Computed values

compound  space group  case  theory  remark  maximum local spin moment [μB]  observed
alpha-WO3  P4/nmm  Nb dopant on a W site, 25% Nb substitution  PBEsol0  -  0.153  -
TiBrCl  P4/nmm  -  DFT-LDA  -  1.528  -
CsRbLiInCl6  F-43m  Ge dopant on an In site, on 1 of 4 sublattice sites  DFT (PBE)  -  0.327  -
rhombohedral BaTiO3  -  neutral Ti vacancy defect, supercell of 35 atoms  DFT (PBE)  -  0.266  -
BaMoAsPO8  Cm  -  MS2  -  1.724  -
TiSnS4  P3m1  vanadium dopant on a Sn site, on 1 of 4 sublattice sites  PBE+D3(BJ)  -  0.861  -
TiVO4  Pmn21  -  DFT (PBEsol)  -  0.630  -
Mg2Fe2Cl2I5Br  -  sheet  hybrid DFT (HSE06)  -  3.617  -
VP2O7  P21  -  DFT (PBE)  -  0.792  -
NaLaO2  -  (110)-oriented film, approx. thickness 8 Å, Dy instead of the outermost La  DFT (PBE)  -  4.762  -
Li3Fe3TeO8  R-3m  -  HSEsol  -  3.887  -
KFeSe2  C2/c  -  DFT (PBEsol)  -  2.624  ordered moment = 3 μB (for Fe, give or take 0.2)
tetragonal scheelite BiVO4  I41/a  Cl dopant on an O site, 12.5% Cl substitution  PBE0  doubtful: differences from other cells or methods may come from unequal k-meshes, smearings or other settings  0.698  -
Mn2Co2N  Cmmm  -  HSE03  -  2.848  -
Al14GeP12As3  Cm  -  rSCAN  doubtful  0.032  -
ordered Ge0.5Si2.5N4  Pm  C dopant on a N site (site 3 of 8), on 1 of 16 sublattice sites  PBE+D3  -  0.368  -